Relaxed structures from a DFT study of interstitial Mg in Dy2O3 (Ia-3)

They can include metastable forms and reference structures, such as a clean host or a free molecule. Learned potentials proposed many of the starting structures, and made any amorphous part.

A periodic cell (Dy32MgO48, atomic moments summing to 1.3 μB), relaxed in r2SCAN:
81
Lattice="0 0 -10.5989 0 10.5989 0 10.5989 0 0" pbc="T T T"
Dy 5.254 0.008 -10.569
Dy 7.955 2.31 -10.592
Dy 0.01 5.29 -10.586
O 6.8 3.925 -9.55
O 3.531 1.37 -9.5
O 1.528 6.673 -9.537
O 9.058 9.176 -9.475
Mg 1.292 1.238 -9.379
O 9.739 1.424 -9.279
O 1.329 9.781 -9.287
O 1.109 3.585 -9.248
O 3.946 4.274 -9.156
O 6.377 6.814 -9.237
O 4.238 9.094 -9.172
O 6.655 1.075 -9.082
O 9.272 6.321 -9.092
Dy 5.262 2.649 -8.269
Dy 0.089 8.024 -8.246
Dy 7.608 5.33 -7.963
Dy 8.306 0.001 -7.942
Dy 2.31 5.281 -7.935
Dy 3.038 10.387 -7.75
Dy 5.35 7.929 -7.587
Dy 10.482 2.778 -7.512
O 1.375 1.17 -7.071
O 3.911 6.321 -6.823
O 6.705 9.572 -6.792
O 4.262 1.427 -6.651
O 6.304 3.786 -6.678
O 9.155 4.322 -6.719
O 0.991 6.693 -6.689
O 9.529 9.105 -6.7
O 9.113 1.401 -6.361
O 1.452 3.93 -6.321
O 6.793 6.669 -6.347
O 3.987 9.151 -6.204
Dy 2.575 7.649 -5.358
Dy 0.083 10.544 -5.404
Dy 5.367 0.001 -5.25
Dy 2.668 2.329 -5.32
Dy 7.926 2.991 -5.266
Dy 5.292 5.323 -5.297
Dy 7.965 8.302 -5.31
Dy 10.585 5.328 -5.247
O 3.796 3.93 -4.284
O 6.829 1.373 -4.21
O 9.072 6.681 -4.228
O 1.512 9.254 -4.207
O 1.08 1.507 -3.958
O 9.544 3.793 -3.901
O 4.247 6.817 -3.946
O 6.385 9.086 -3.899
O 9.251 9.618 -3.938
O 3.937 1.06 -3.787
O 6.67 4.262 -3.813
O 1.356 6.376 -3.809
Dy 5.332 2.646 -2.999
Dy 10.528 7.995 -2.985
Dy 2.999 5.369 -2.705
Dy 2.31 0.015 -2.64
Dy 8.299 5.287 -2.636
Dy 7.631 10.521 -2.61
Dy 0.005 2.657 -2.305
Dy 5.284 7.97 -2.306
O 9.166 1.135 -1.563
O 1.41 4.266 -1.519
O 6.692 6.374 -1.521
O 3.915 9.592 -1.475
O 4.343 3.893 -1.44
O 9.62 6.682 -1.37
O 1.123 9.039 -1.433
O 6.316 1.505 -1.328
O 9.122 3.914 -1.012
O 3.813 6.698 -1.046
O 6.679 9.237 -0.962
O 1.413 1.359 -0.891
Dy 10.282 10.282 -0.326
Dy 2.783 3.126 -0.131
Dy 8.006 7.622 -0.059
Dy 5.352 5.357 -0.009
Dy 2.657 8.315 -0.005

A periodic cell (Dy64MgO96, charge -2, atomic moments summing to 1.3 μB), relaxed in r2SCAN:
161
Lattice="-10.5989 -10.5989 0 -10.5989 0 -10.5989 0 -10.5989 -10.5989" pbc="T T T"
O -12.124 -12.023 -20.041
Mg -19.892 -19.903 -19.899
O -17.223 -16.921 -19.75
O -14.797 -14.356 -19.811
Dy -13.553 -15.867 -18.549
Dy -12.871 -10.59 -18.524
Dy -15.876 -13.242 -18.208
O -9.225 -9.415 -17.661
O -17.264 -14.866 -17.402
O -14.508 -11.647 -17.398
O -14.868 -17.401 -17.264
O -16.921 -19.75 -17.224
O -11.668 -12.084 -17.248
O -19.749 -17.223 -16.922
O -14.391 -14.525 -16.928
O -12.088 -9.177 -16.93
Dy -10.502 -10.635 -15.994
Dy -13.242 -18.206 -15.876
Dy -15.888 -15.886 -15.888
Dy -10.595 -15.912 -15.876
Dy -18.549 -13.552 -15.869
Dy -13.232 -12.899 -15.884
Dy -15.875 -10.595 -15.913
Dy -7.945 -8.254 -15.933
Dy -10.583 -5.235 -15.817
O -17.402 -17.262 -14.867
O -14.357 -19.81 -14.799
O -12.088 -14.516 -14.829
O -9.082 -11.96 -14.789
O -14.406 -9.23 -14.828
O -9.521 -9.09 -14.586
O -11.647 -17.397 -14.509
O -16.927 -14.39 -14.526
O -14.828 -12.087 -14.518
O -11.632 -6.781 -14.477
O -14.525 -16.926 -14.392
O -19.811 -14.799 -14.358
O -9.23 -14.826 -14.408
O -11.929 -11.623 -14.421
O -6.651 -9.529 -14.386
Dy -15.867 -18.547 -13.554
Dy -10.588 -13.238 -13.56
Dy -18.207 -15.875 -13.243
Dy -12.899 -15.882 -13.232
Dy -13.561 -10.588 -13.239
Dy -8.272 -10.581 -13.244
Dy -2.957 -10.646 -13.172
Dy -12.896 -5.301 -13.222
Dy -10.59 -18.522 -12.873
Dy -15.884 -13.23 -12.9
Dy -5.303 -13.221 -12.897
Dy -10.582 -7.948 -12.908
O -12.023 -20.04 -12.126
O -9.178 -16.927 -12.089
O -14.518 -14.827 -12.089
O -17.249 -11.667 -12.084
O -6.685 -11.613 -12.07
O -11.94 -9.551 -12.085
O -9.213 -6.346 -12.088
O -20.04 -12.125 -12.026
O -14.788 -9.08 -11.962
O -6.348 -6.775 -11.975
O -11.58 -3.892 -11.97
O -11.625 -14.419 -11.929
O -9.553 -12.083 -11.941
O -4.242 -9.075 -11.919
O -12.084 -17.247 -11.67
O -17.398 -14.507 -11.648
O -6.781 -14.476 -11.633
O -3.891 -11.968 -11.58
O -14.421 -11.928 -11.624
O -9.09 -9.214 -11.645
O -12.07 -6.685 -11.615
Dy -7.748 -18.139 -10.8
Dy -15.912 -15.874 -10.596
Dy -5.235 -15.815 -10.583
Dy -13.24 -13.559 -10.588
Dy -18.524 -12.871 -10.591
Dy -7.949 -12.907 -10.584
Dy -10.584 -10.583 -10.585
Dy -5.283 -10.569 -10.582
Dy -15.994 -10.5 -10.637
Dy -13.243 -8.272 -10.581
Dy -7.939 -7.593 -10.595
Dy -10.582 -5.283 -10.57
Dy -13.17 -2.955 -10.649
Dy -10.638 -15.994 -10.5
Dy -2.553 -8.228 -10.5
O -12.085 -11.938 -9.554
O -3.889 -6.667 -9.605
O -9.091 -14.584 -9.522
O -6.797 -9.211 -9.539
O -14.385 -6.65 -9.531
O -9.075 -3.871 -9.524
O -17.663 -9.227 -9.416
O -9.239 -0.815 -9.259
O -9.414 -17.654 -9.228
O -14.828 -14.406 -9.231
O -16.928 -12.088 -9.178
O -6.346 -12.087 -9.214
O -0.816 -9.257 -9.24
O -11.644 -9.09 -9.215
O -9.538 -6.796 -9.213
O -11.962 -14.785 -9.082
O -9.215 -11.643 -9.092
O -14.587 -9.52 -9.09
O -3.87 -9.523 -9.074
O -6.685 -6.329 -9.104
O -11.918 -4.241 -9.077
Dy -10.58 -13.241 -8.274
Dy -15.934 -7.945 -8.254
Dy -5.294 -7.929 -8.297
Dy -10.499 -2.554 -8.23
Dy -2.952 -5.353 -7.997
Dy -8.255 -15.932 -7.947
Dy -12.908 -10.582 -7.949
Dy -7.594 -10.592 -7.941
Dy -8.296 -5.294 -7.93
Dy -7.543 -0.202 -7.744
Dy -10.594 -7.939 -7.594
Dy -5.233 -2.679 -7.578
Dy -0.2 -7.747 -7.545
O -14.476 -11.632 -6.782
O -9.213 -9.537 -6.798
O -11.973 -6.347 -6.777
O -6.67 -4.258 -6.797
O -9.531 -14.385 -6.652
O -11.614 -12.069 -6.686
O -6.33 -9.102 -6.686
O -4.258 -6.797 -6.669
O -9.605 -3.89 -6.669
O -1.44 -6.193 -6.597
O -6.777 -11.973 -6.349
O -12.089 -9.212 -6.347
O -9.103 -6.685 -6.331
O -3.781 -3.932 -6.341
O -6.595 -1.441 -6.191
Dy -8.001 -2.951 -5.356
Dy -13.221 -12.896 -5.303
Dy -10.57 -10.581 -5.284
Dy -7.93 -8.295 -5.295
Dy -5.286 -5.284 -5.285
Dy -15.816 -10.583 -5.236
Dy -2.678 -7.578 -5.234
O -6.797 -6.669 -4.259
O -9.077 -11.918 -4.243
O -1.502 -3.892 -4.207
O -11.969 -11.579 -3.892
O -6.667 -9.603 -3.891
O -9.524 -9.074 -3.872
O -6.342 -3.779 -3.934
O -4.205 -1.501 -3.893
O -3.932 -6.341 -3.782
Dy -10.648 -13.17 -2.957
Dy -5.353 -7.996 -2.953
Dy -7.578 -5.231 -2.68
Dy -8.23 -10.498 -2.555
O -3.893 -4.205 -1.503
O -6.193 -6.594 -1.441
O -9.257 -9.239 -0.815
Dy -0.287 -0.285 -0.289

A periodic cell (Dy64MgO96, charge +2), relaxed in r2SCAN:
161
Lattice="-10.5989 -10.5989 0 -10.5989 0 -10.5989 0 -10.5989 -10.5989" pbc="T T T"
Dy -21.181 -21.172 -21.173
O -12.083 -11.966 -20.175
O -14.864 -14.403 -19.831
O -17.271 -16.931 -19.706
Dy -13.592 -15.9 -18.55
Dy -12.906 -10.604 -18.554
Dy -15.88 -13.241 -18.218
Dy -10.588 -7.97 -18.232
O -17.276 -14.851 -17.386
O -14.521 -11.645 -17.404
O -9.222 -9.553 -17.399
O -16.937 -19.698 -17.274
O -14.86 -17.397 -17.275
O -11.645 -12.094 -17.277
O -19.648 -17.282 -16.978
O -12.094 -9.226 -16.958
O -14.408 -14.532 -16.949
Dy -15.922 -21.168 -15.898
Dy -13.267 -18.191 -15.898
Dy -15.875 -15.927 -15.898
Dy -18.372 -13.618 -15.872
Dy -13.246 -12.912 -15.901
Dy -15.874 -10.585 -15.905
Dy -10.601 -10.601 -15.904
Dy -7.931 -8.305 -15.898
Dy -10.516 -5.509 -15.841
O -12.096 -14.533 -14.856
O -9.101 -11.963 -14.856
O -14.4 -9.221 -14.851
O -14.389 -19.831 -14.846
O -17.407 -17.263 -14.846
O -11.637 -17.416 -14.533
O -16.888 -14.425 -14.502
O -14.856 -12.092 -14.529
O -9.56 -9.08 -14.533
O -11.662 -6.804 -14.51
O -14.526 -16.949 -14.401
O -9.226 -14.852 -14.408
O -19.821 -14.787 -14.389
O -11.972 -11.644 -14.408
O -6.671 -9.547 -14.401
Dy -15.898 -18.547 -13.579
Dy -10.599 -13.248 -13.594
Dy -12.902 -15.898 -13.252
Dy -13.587 -10.603 -13.253
Dy -8.296 -10.598 -13.252
Dy -12.914 -5.308 -13.258
Dy -18.197 -15.899 -13.221
Dy -3.001 -10.597 -13.221
Dy -10.599 -18.533 -12.891
Dy -15.871 -13.247 -12.89
Dy -5.326 -13.249 -12.89
Dy -10.599 -7.963 -12.891
O -11.958 -20.164 -12.1
O -9.222 -16.946 -12.096
O -14.515 -14.862 -12.085
O -17.275 -11.644 -12.114
O -6.683 -11.634 -12.085
O -11.976 -9.55 -12.096
O -9.24 -6.332 -12.1
O -11.639 -14.406 -11.973
O -20.108 -12.066 -11.96
O -9.559 -12.09 -11.973
O -14.858 -9.104 -11.976
O -4.253 -9.103 -11.965
O -6.346 -6.794 -11.966
O -11.689 -3.831 -11.96
O -12.13 -6.66 -11.673
O -12.09 -17.277 -11.648
O -17.378 -14.525 -11.634
O -6.8 -14.525 -11.639
O -14.397 -11.971 -11.639
O -3.82 -11.972 -11.634
O -9.108 -9.219 -11.648
Dy -7.935 -18.208 -10.61
Dy -10.601 -15.914 -10.617
Dy -13.258 -13.605 -10.608
Dy -18.519 -12.911 -10.579
Dy -7.94 -12.891 -10.608
Dy -15.904 -10.592 -10.613
Dy -10.597 -10.582 -10.616
Dy -5.31 -10.591 -10.585
Dy -13.263 -8.288 -10.61
Dy -2.653 -8.288 -10.595
Dy -7.946 -7.609 -10.595
Dy -10.615 -5.324 -10.574
Dy -5.289 -5.306 -10.585
Dy -13.277 -2.986 -10.579
O -9.106 -14.52 -9.551
O -12.092 -11.976 -9.551
O -17.39 -9.222 -9.555
O -14.407 -6.675 -9.555
O -9.115 -3.931 -9.576
O -6.811 -9.229 -9.538
O -3.788 -6.668 -9.538
O -9.541 -17.394 -9.237
O -14.843 -14.412 -9.21
O -16.933 -12.093 -9.232
O -6.355 -12.084 -9.21
O -11.657 -9.102 -9.237
O -1.037 -9.099 -9.236
O -9.562 -6.798 -9.236
O -11.97 -14.867 -9.124
O -9.227 -11.629 -9.124
O -14.526 -9.565 -9.107
O -3.927 -9.55 -9.103
O -6.672 -6.347 -9.103
O -11.98 -4.251 -9.104
O -9.217 -1.047 -9.104
Dy -10.599 -13.248 -8.424
Dy -15.898 -7.949 -8.298
Dy -5.299 -7.949 -8.29
Dy -10.599 -2.649 -8.294
Dy -8.274 -15.903 -7.982
Dy -18.204 -10.596 -7.951
Dy -12.924 -10.593 -7.982
Dy -8.292 -5.293 -7.955
Dy -7.626 -10.599 -7.933
Dy -2.973 -5.298 -7.932
Dy -10.61 -7.927 -7.633
Dy -5.318 -2.657 -7.619
O -14.52 -11.645 -6.787
O -9.269 -9.545 -6.771
O -1.33 -6.352 -6.771
O -11.975 -6.344 -6.8
O -6.677 -4.252 -6.805
O -6.354 -9.1 -6.674
O -4.245 -6.797 -6.674
O -9.552 -3.803 -6.678
O -9.593 -14.35 -6.627
O -11.605 -12.147 -6.627
O -12.149 -9.214 -6.379
O -9.103 -6.672 -6.359
O -6.773 -11.97 -6.318
O -3.826 -3.927 -6.317
O -6.789 -1.365 -6.35
Mg -10.599 -13.249 -5.436
Dy -13.425 -12.878 -5.274
Dy -7.934 -8.276 -5.313
Dy -2.665 -7.621 -5.314
Dy -10.596 -5.296 -5.305
Dy -5.324 -5.312 -5.306
Dy -7.952 -2.985 -5.302
Dy -10.681 -10.389 -5.242
O -9.289 -12.065 -4.437
O -1.31 -3.832 -4.437
O -6.798 -6.676 -4.253
O -9.536 -9.094 -3.911
O -6.342 -3.805 -3.93
O -4.31 -1.472 -3.903
O -11.975 -11.709 -3.789
O -6.677 -9.563 -3.81
O -3.921 -6.334 -3.81
Dy -5.299 -7.949 -2.993
Dy -10.599 -13.248 -2.772
Dy -8.284 -10.589 -2.659
Dy -7.611 -5.294 -2.655
O -3.923 -4.254 -1.516
O -6.339 -6.793 -1.377
O -9.068 -9.237 -1.074
Dy -5.294 -5.305 -0.014

A periodic cell (Dy32MgO48, charge -1, atomic moments summing to 0.6 μB), relaxed in r2SCAN:
81
Lattice="0 0 -10.5989 0 10.5989 0 10.5989 0 0" pbc="T T T"
Mg 5.304 8.01 -10.48
O 1.496 6.632 -9.589
O 6.875 3.915 -9.502
O 9.118 9.213 -9.502
O 3.757 1.387 -9.448
O 1.098 3.755 -9.253
O 6.286 6.884 -9.276
O 4.252 9.046 -9.268
O 9.552 1.472 -9.246
O 9.244 6.346 -9.162
O 6.637 1.067 -9.135
O 3.992 4.227 -9.135
O 1.371 9.524 -9.13
Dy 0 7.933 -8.276
Dy 5.323 2.646 -8.242
Dy 2.366 5.272 -7.989
Dy 7.659 5.318 -7.958
Dy 8.27 10.584 -7.967
Dy 2.98 10.581 -7.943
Dy 0.022 2.636 -7.648
Dy 5.299 7.936 -7.502
O 1.393 1.045 -6.824
O 9.258 4.263 -6.834
O 3.947 6.321 -6.763
O 6.682 9.544 -6.795
O 4.261 1.505 -6.681
O 6.385 3.817 -6.651
O 1.082 6.772 -6.709
O 9.575 9.091 -6.69
O 9.112 1.374 -6.388
O 1.532 3.919 -6.4
O 6.817 6.676 -6.426
O 3.819 9.219 -6.349
Dy 0.013 0.005 -5.325
Dy 5.343 0.049 -5.328
Dy 2.661 2.319 -5.318
Dy 7.965 2.961 -5.291
Dy 0.055 5.287 -5.313
Dy 2.611 7.609 -5.298
Dy 7.94 8.266 -5.269
Dy 5.385 5.314 -5.231
O 9.221 6.691 -4.351
O 6.829 1.355 -4.254
O 1.502 9.248 -4.276
O 3.79 3.939 -4.222
O 9.569 3.817 -3.966
O 3.929 1.016 -3.918
O 1.065 1.52 -3.947
O 4.166 6.776 -3.931
O 6.344 9.214 -3.944
O 9.21 9.628 -3.922
O 6.682 4.168 -3.775
O 1.392 6.337 -3.803
Dy 5.259 2.568 -2.979
Dy 10.551 8.025 -3.016
Dy 8.289 5.35 -2.753
Dy 2.385 0.058 -2.614
Dy 3.004 5.309 -2.645
Dy 5.47 7.813 -2.585
Dy 7.66 10.518 -2.583
Dy 10.592 2.654 -2.337
O 9.223 1.089 -1.527
O 1.412 4.228 -1.522
O 3.927 9.427 -1.503
O 6.448 1.515 -1.398
O 4.3 3.888 -1.405
O 6.761 6.342 -1.407
O 9.719 6.662 -1.446
O 1.058 9.128 -1.419
O 9.096 3.921 -1.07
O 1.403 1.365 -1.036
O 4.037 6.762 -0.861
O 6.571 9.138 -0.878
Dy 5.127 0.263 -0.177
Dy 8.204 7.652 -0.167
Dy 2.7 2.92 -0.088
Dy 2.498 8.289 -0.051
Dy 10.523 10.564 -0.077
Dy 7.99 2.308 -0.004
Dy 5.422 5.132 -0.034
Dy 0.018 5.213 -0.018

A periodic cell (Dy32MgO48, atomic moments summing to 1.2 μB), relaxed in r2SCAN:
81
Lattice="0 0 -10.5989 0 10.5989 0 10.5989 0 0" pbc="T T T"
Dy 7.902 7.616 -10.596
Mg 10.582 2.645 -10.472
O 6.778 3.933 -9.584
O 3.813 1.354 -9.51
O 1.534 6.686 -9.511
O 9.043 9.202 -9.508
O 9.566 1.545 -9.269
O 0.951 3.751 -9.262
O 6.357 6.798 -9.226
O 4.236 9.096 -9.25
O 6.663 1.044 -9.133
O 3.918 4.222 -9.148
O 9.253 6.353 -9.116
O 1.322 9.534 -9.117
Dy 5.283 2.64 -8.275
Dy -0.001 7.93 -8.23
Dy 2.324 5.264 -7.962
Dy 7.637 5.283 -7.961
Dy 2.959 10.597 -7.955
Dy 8.258 10.59 -7.936
Dy 5.293 7.939 -7.629
Dy 10.578 2.638 -7.493
O 1.351 1.019 -6.776
O 3.93 6.319 -6.829
O 6.676 9.531 -6.823
O 4.244 1.49 -6.689
O 6.349 3.802 -6.699
O 9.221 4.242 -6.75
O 1.058 6.76 -6.653
O 9.533 9.079 -6.665
O 1.502 3.896 -6.435
O 6.807 6.656 -6.378
O 3.794 9.206 -6.39
O 9.086 1.352 -6.337
Dy 2.616 2.313 -5.274
Dy 7.882 2.979 -5.294
Dy 5.316 5.287 -5.31
Dy 2.658 7.611 -5.307
Dy 7.936 8.248 -5.302
Dy 0.009 10.536 -5.3
Dy 5.276 10.576 -5.335
Dy 0.069 5.235 -5.233
O 6.757 1.346 -4.277
O 3.875 3.891 -4.328
O 1.517 9.222 -4.253
O 9.088 6.631 -4.216
O 4.252 6.767 -3.958
O 6.334 9.07 -3.956
O 3.886 0.953 -3.912
O 1.034 1.366 -3.924
O 9.419 3.799 -3.915
O 6.658 4.257 -3.79
O 1.379 6.407 -3.791
O 9.216 9.529 -3.815
Dy 5.211 2.572 -3.01
Dy 0.007 7.956 -3.028
Dy 2.968 5.237 -2.739
Dy 7.605 10.59 -2.68
Dy 2.342 0.052 -2.591
Dy 0.155 2.784 -2.59
Dy 8.265 5.285 -2.642
Dy 5.282 7.918 -2.341
O 9.181 1.043 -1.478
O 6.675 6.345 -1.492
O 3.907 9.481 -1.525
O 6.323 1.465 -1.421
O 4.374 3.913 -1.433
O 1.421 4.25 -1.401
O 9.536 6.825 -1.379
O 1.05 9.079 -1.386
O 3.77 6.661 -1.063
O 6.779 9.223 -1.071
O 9.301 3.831 -0.884
O 1.237 1.472 -0.83
Dy 5.217 0.007 -0.073
Dy 7.78 2.272 -0.053
Dy 2.878 2.93 -0.141
Dy 10.489 10.393 -0.081
Dy 5.279 5.344 -0.006
Dy 0.08 5.497 -0.044
Dy 2.67 8.273 -0.005

A periodic cell (Dy32MgO48, charge +2), relaxed in HSE06:
81
Lattice="0 0 -10.5989 0 10.5989 0 10.5989 0 0" pbc="T T T"
Dy 0.017 5.291 -10.562
O 3.805 1.381 -9.568
O 6.764 3.939 -9.604
O 1.52 6.671 -9.533
O 8.944 9.195 -9.394
O 9.533 1.52 -9.226
O 1.058 3.793 -9.21
O 6.503 6.952 -9.194
O 4.209 9.092 -9.248
O 6.649 1.089 -9.093
O 3.933 4.295 -9.118
O 1.359 9.603 -9.133
O 9.194 6.505 -8.942
Dy 5.259 2.666 -8.302
Dy 0.172 7.973 -8.256
Dy 2.982 0.029 -7.97
Dy 7.64 5.126 -7.975
Dy 8.257 0.172 -7.923
Dy 2.316 5.269 -7.927
Mg 7.948 7.949 -7.949
Dy 0.039 2.631 -7.595
Dy 5.126 7.922 -7.641
O 6.704 9.39 -6.956
O 1.365 1.003 -6.779
O 9.248 4.208 -6.804
O 3.939 6.293 -6.764
O 4.241 1.503 -6.687
O 6.364 3.777 -6.671
O 9.396 8.944 -6.701
O 1.09 6.804 -6.649
O 6.952 6.699 -6.5
O 3.779 9.225 -6.364
O 9.133 1.359 -6.294
O 1.494 3.915 -6.329
Dy 5.282 0.006 -5.335
Dy 2.644 2.298 -5.29
Dy 7.97 2.982 -5.269
Dy 0 5.298 -5.299
Dy 5.337 5.283 -5.292
Dy 2.667 7.594 -5.258
Dy 0.006 10.561 -5.283
Dy 7.923 8.257 -5.126
O 6.779 1.365 -4.295
O 3.833 3.931 -4.279
O 9.093 6.648 -4.208
O 1.505 9.21 -4.241
O 1.02 1.465 -3.931
O 9.569 3.804 -3.916
O 4.295 6.779 -3.933
O 6.294 9.133 -3.939
O 3.932 1.017 -3.833
O 6.687 4.241 -3.793
O 1.382 6.328 -3.804
O 9.226 9.532 -3.778
Dy 5.29 2.643 -3
Dy 0.029 7.927 -2.982
Dy 7.595 0.039 -2.667
Dy 3 5.29 -2.655
Dy 2.299 0.007 -2.644
Dy 8.303 5.258 -2.632
Dy 0.008 2.654 -2.299
Dy 5.269 7.969 -2.316
O 9.211 1.056 -1.504
O 1.367 4.279 -1.465
O 6.671 6.364 -1.52
O 3.916 9.568 -1.494
O 6.329 1.493 -1.382
O 4.28 3.832 -1.367
O 9.603 6.763 -1.358
O 1.003 9.117 -1.365
O 3.794 6.686 -1.057
O 6.804 9.247 -1.089
O 1.466 1.366 -1.019
O 9.118 3.932 -1.003
Dy 7.974 7.639 -0.171
Dy 10.561 0.015 -0.006
Dy 7.927 2.316 -0.029
Dy 2.655 2.999 -0.008
Dy 5.292 5.335 -0.016
Dy 2.632 8.302 -0.04
Dy 5.299 10.598 0.001

A periodic cell (Dy32MgO48, net moment 2 μB), relaxed in HSE06:
81
Lattice="0 0 -10.5989 0 10.5989 0 10.5989 0 0" pbc="T T T"
Dy 7.941 2.312 -10.595
Dy 2.662 2.945 -10.598
Dy 10.59 5.233 -10.595
Dy 5.323 5.273 -10.561
Dy 5.276 10.589 -10.589
O 1.516 6.649 -9.559
O 3.786 1.355 -9.518
O 6.811 3.906 -9.507
O 9.095 9.197 -9.465
O 9.545 1.462 -9.251
O 1.069 3.776 -9.233
O 6.359 6.792 -9.212
O 4.248 9.099 -9.199
O 6.666 1.019 -9.07
O 3.924 4.23 -9.074
O 9.251 6.316 -9.121
O 1.374 9.542 -9.148
Dy 0.02 7.936 -8.397
Dy 5.306 2.639 -8.269
Dy 2.345 5.293 -7.963
Dy 7.644 5.297 -7.941
Dy 2.957 10.581 -7.935
Dy 8.272 10.564 -7.94
Dy 0.001 2.631 -7.669
Dy 5.316 7.94 -7.623
O 1.343 1.054 -6.782
O 9.281 4.236 -6.78
O 3.937 6.343 -6.768
O 6.682 9.523 -6.753
O 4.241 1.501 -6.673
O 6.358 3.796 -6.648
O 1.032 6.848 -6.619
O 9.642 9.048 -6.629
O 9.057 1.388 -6.394
O 1.562 3.905 -6.393
O 6.792 6.653 -6.386
O 3.818 9.237 -6.312
Mg 0.014 7.95 -5.424
Dy 5.324 0.048 -5.297
Dy 10.512 0.201 -5.254
Dy 2.697 2.317 -5.303
Dy 7.929 2.975 -5.295
Dy 0.12 5.096 -5.216
Dy 5.377 5.309 -5.228
Dy 2.813 7.578 -5.241
Dy 7.724 8.231 -5.154
O 9.366 6.773 -4.474
O 1.294 9.133 -4.417
O 6.838 1.357 -4.23
O 3.814 3.928 -4.23
O 1.066 1.529 -3.922
O 9.55 3.779 -3.916
O 4.275 6.767 -3.878
O 6.22 9.21 -3.866
O 9.181 9.55 -3.899
O 3.926 1.046 -3.806
O 6.689 4.185 -3.774
O 1.407 6.359 -3.804
Dy 5.318 2.619 -2.958
Dy 8.261 5.359 -2.72
Dy 10.445 8.079 -2.716
Dy 2.333 10.577 -2.668
Dy 2.992 5.294 -2.617
Dy 7.632 10.527 -2.554
Dy 10.594 2.656 -2.273
Dy 5.391 7.868 -2.286
O 9.222 1.107 -1.513
O 1.382 4.229 -1.485
O 3.943 9.549 -1.517
O 6.713 6.244 -1.391
O 9.573 6.663 -1.376
O 1.18 9.093 -1.387
O 6.344 1.467 -1.341
O 4.265 3.768 -1.342
O 1.515 1.326 -1.084
O 9.076 3.926 -1.054
O 3.84 6.642 -1.018
O 6.724 9.191 -0.961
Dy 10.529 10.53 -0.072
Dy 7.989 7.611 -0.031
Dy 2.715 8.275 -0.004

A periodic cell (Dy32MgO48, charge -1, net moment 1 μB), relaxed in HSE06:
81
Lattice="0 0 -10.5989 0 10.5989 0 10.5989 0 0" pbc="T T T"
Dy 7.966 2.313 -10.583
Dy 0.038 5.269 -10.577
Dy 5.351 5.377 -10.597
O 6.811 3.937 -9.543
O 1.54 6.666 -9.533
O 9.061 9.177 -9.464
Mg 1.296 1.282 -9.356
O 3.485 1.37 -9.423
O 9.719 1.426 -9.26
O 1.107 3.558 -9.25
O 1.321 9.796 -9.273
O 3.952 4.259 -9.181
O 6.404 6.836 -9.235
O 4.238 9.106 -9.187
O 6.636 1.083 -9.091
O 9.288 6.316 -9.088
Dy 5.252 2.648 -8.271
Dy 0.1 8.027 -8.247
Dy 2.314 5.246 -7.956
Dy 7.614 5.335 -7.962
Dy 8.295 0.006 -7.949
Dy 3.031 10.383 -7.757
Dy 5.347 7.926 -7.603
Dy 10.463 2.78 -7.507
O 1.361 1.169 -7.063
O 3.914 6.302 -6.84
O 6.712 9.55 -6.814
O 4.272 1.429 -6.667
O 6.302 3.781 -6.675
O 9.146 4.328 -6.705
O 0.988 6.681 -6.691
O 9.535 9.104 -6.697
O 9.094 1.396 -6.348
O 1.445 3.926 -6.325
O 6.793 6.66 -6.339
O 3.992 9.136 -6.216
Dy 2.57 7.653 -5.36
Dy 0.101 10.542 -5.397
Dy 2.665 2.31 -5.334
Dy 5.289 5.306 -5.286
Dy 7.97 8.295 -5.313
Dy 5.38 10.595 -5.275
Dy 7.9 2.986 -5.24
Dy 10.587 5.322 -5.237
O 3.772 3.917 -4.287
O 6.815 1.361 -4.2
O 9.069 6.678 -4.221
O 1.528 9.266 -4.198
O 1.072 1.52 -3.954
O 4.249 6.819 -3.958
O 3.924 0.994 -3.9
O 9.534 3.79 -3.898
O 6.394 9.076 -3.91
O 9.256 9.624 -3.939
O 6.646 4.253 -3.789
O 1.352 6.385 -3.804
Dy 5.246 2.579 -2.952
Dy 10.541 8.013 -2.979
Dy 3.01 5.378 -2.7
Dy 2.35 0.092 -2.581
Dy 8.289 5.28 -2.628
Dy 7.636 10.52 -2.6
Dy 0.009 2.656 -2.3
Dy 5.288 7.973 -2.31
O 9.174 1.137 -1.569
O 4.403 4.002 -1.462
O 1.43 4.254 -1.527
O 6.703 6.392 -1.517
O 3.909 9.541 -1.494
O 9.641 6.68 -1.365
O 1.126 9.051 -1.422
O 6.393 1.516 -1.34
O 9.13 3.92 -1.005
O 3.81 6.71 -1.039
O 6.664 9.258 -0.96
O 1.324 1.348 -0.831
Dy 10.292 10.299 -0.315
Dy 2.852 3.048 -0.229
Dy 8.017 7.639 -0.068
Dy 5.179 0.094 -0.037
Dy 2.66 8.315 -0.002
